DFT (r2SCAN) run on NaCl-type cesium chloride finished: melting point = 787.8 K [experiment: melting point = 918 K (evaluated literature value)]